Simulation summary

CsHgSe3Y [Cmcm], ε_[010] = -0.75%, uniaxial by TASK => calculated band gap 2.49 eV; vs expt.: unstrained CsHgSe3Y (Cmcm): band gap = 2.54 eV (single crystal, (001) face, single-crystal optical absorption)
Ba2RuFeS6 [Fm-3m] by r²SCAN (remark: doubtful) => formation energy -1.09 eV atom⁻¹
CaGa2GeO6 [R-3] by MACE-MPA-0 (machine-learned potential) (remark: without LO-TO splitting) => highest optical phonon frequency at Γ 598 cm^-1
RbKAg2Cl6 [P-1], at 4 GPa by r²SCAN => maximum first-shell bond length around potassium 3.507 Å, volumetric strain -16.43 %
Hg2S4TeZn3 [Imm2], under biaxial strain of -0.8% in the (001) plane by r²SCAN => maximum first-shell bond length around tellurium 2.782 Å, ε_⊥ (normal to the (001) plane) 1.056 %
Mn2Fe2PtNi3 [I4mm] by r²SCAN (remark: doubtful: it relaxed to a cell whose proportions differ from the given one's by over 8%) => second-order elastic constant C13 152.5 GPa, second-order elastic constant C33 253.1 GPa, second-order elastic constant C44 104.9 GPa, highest spin moment of any atom 3.793 Bohr magnetons, polycrystalline Poisson's ratio ν (Hill average) 0.314, speed of sound (longitudinal, polycrystalline) 5.165 km s⁻¹
Ag3CuSe6Si2 [P1] by GGA-PBEsol => average volume per atom 23.0 Å^3/atom
NY3Zn [P4/mmm] by LDA => density of states within about 0.2 eV of the Fermi energy 1.042 states/eV per atom